{"formula": "chalcopyrite CuGaTe2", "sg": "I-42d, #122", "case": "temperature: 300, carriers: holes, doping: 19", "xc": "AMSET in r2SCAN with spin-orbit coupling", "AMSET-calculated hole mobility μ_h at room temperature [cm2/V·s]": 267, "Seebeck coefficient calculated with AMSET at room temperature and a hole concentration of 10¹⁹ cm⁻³ [μV/K]": 258, "AMSET-calculated p-type power factor maximized over carrier concentration at room temperature [μW/(cm K²)]": 25.0, "experiment": "hole mobility 112 cm²/(V s) (1e+18 carriers per cm³, 300 K)"}